Task: estimate the DFT-PBEsol result for MgZnSeTe [R3m] (ε_biax = -1.6% in the (0001) plane).
Answer: cell volume per atom 26.7 Å^3/atom

Q: What does DFT (LDA) give for Hf3TiCN3 [P4/mmm]?
A: The cell volume per atom is 10.9 Å^3/atom.

Q: What does DFT (LDA) give for Hg4ZnSe4Te [Imm2]?
A: The cell volume per atom is 27.9 Å^3/atom.

Q: What does r2SCAN+SOC give for BaSnF6 [R-3m] (uniaxial strain ∥ [11-20]: -1%)?
A: The cell volume per atom is 15.1 Å^3/atom.

Task: estimate the GFN1-xTB (tight binding) result for Al3P2As [Imm2] (+1% biaxial strain in the (100) plane).
Answer: cell volume per atom 21.7 Å^3/atom

Task: estimate the DFT-PBEsol result for FrPtH2 [Cmcm].
Answer: cell volume per atom 22.5 Å^3/atom

Q: What does hybrid DFT (HSE06) give for Au4Ag2ZnCd [I4/mmm]?
A: The cell volume per atom is 17.5 Å^3/atom.

Task: estimate the GAM result for LaPd2Sn2 [C2/m] (remark: doubtful: it relaxed to a cell whose proportions differ from the given one's by over 8%).
Answer: cell volume per atom 24.3 Å^3/atom

Q: What does DFT (r2SCAN) give for LaAuGa2Al4 [P4/mmm]?
A: The cell volume per atom is 19.4 Å^3/atom.

Q: What does PET-MAD-S 1.6 (machine-learned potential) give for SnSiO4 [P-42_1m]?
A: The cell volume per atom is 9.8 Å^3/atom.

Q: What does r2SCAN+rVV10 give for Al2S3 [Cc]?
A: The cell volume per atom is 21.4 Å^3/atom.

Q: What does r2SCAN+D3(BJ) give for MgCdZn2S4 [P3m1]?
A: The cell volume per atom is 21.4 Å^3/atom.

Task: estimate the HISS result for Ag3PdCu2Sn2 [Amm2].
Answer: cell volume per atom 16.9 Å^3/atom

Task: estimate the DFT-PBEsol result for Au3PS4 [P-43m].
Answer: cell volume per atom 20.5 Å^3/atom

Task: estimate the r2SCAN+D3(BJ) result for KAl2BiO6 [R3] (at 8 GPa).
Answer: cell volume per atom 10.4 Å^3/atom

Q: What does DFT-PBEsol give for Pb4SeTe3 [P4/mmm] (-3% biaxial strain in the (110) plane)?
A: The cell volume per atom is 30.4 Å^3/atom.

Q: What does vdW-DF3-opt2 give for Al4TeSeS2 [R3m]?
A: The cell volume per atom is 24.8 Å^3/atom.

Task: estimate the DFT (r2SCAN) result for CsInBr3 [Imm2] (-1.5% biaxial strain in the (001) plane).
Answer: cell volume per atom 44.0 Å^3/atom

Q: What does TM give for ScAg2Zn3 [P6/mmm]?
A: The cell volume per atom is 16.6 Å^3/atom.

Task: estimate the AM05 result for BeAg2TiSe4 [I-4].
Answer: cell volume per atom 22.7 Å^3/atom

Task: estimate the DFT-PBEsol result for CaZrP2O8 [C2/m].
Answer: cell volume per atom 13.2 Å^3/atom

Task: estimate the DFT (r2SCAN) result for hcp Ru (uniaxial strain ∥ [0001]: -1.5%).
Answer: cell volume per atom 13.4 Å^3/atom
In the lab, unstrained Ru (P63/mmc) shows a volume of 13.57 Å³/atom (diffraction).

Q: What does DFT (LDA) give for SnPbSi [Imm2]?
A: The cell volume per atom is 29.1 Å^3/atom.

Q: What does DFT (r2SCAN) give for Cd2SeTe [Pmn2_1]?
A: The cell volume per atom is 31.9 Å^3/atom.

Task: estimate the HSEsol result for Re2CoSn3 [Cmmm].
Answer: cell volume per atom 18.6 Å^3/atom

Q: What does PET-OMat-S (machine-learned potential) give for BaCa2Mg [Fm-3m]?
A: The cell volume per atom is 38.6 Å^3/atom.

Task: estimate the DFT-PBEsol result for Ir3Au [R-3m].
Answer: cell volume per atom 14.8 Å^3/atom

Q: What does hybrid DFT (HSE06) give for TiNb5N3 [Cm]?
A: The cell volume per atom is 13.0 Å^3/atom.

Q: What does DFT-PBEsol give for ZrTaSi2 [P21/m]?
A: The cell volume per atom is 16.0 Å^3/atom.

Q: What does DFT (LDA) give for Ni4GeSi [P4/mmm]?
A: The cell volume per atom is 12.3 Å^3/atom.

Q: What does DFT (r2SCAN) give for KLi2VO4 [I-42m]?
A: The cell volume per atom is 12.4 Å^3/atom.

Task: estimate the r2SCAN+D3(BJ) result for Bi2Te3 [C2/m].
Answer: cell volume per atom 34.7 Å^3/atom
As measured, Bi2Te3 (R-3m) has a volume of 33.87 Å³/atom (diffraction).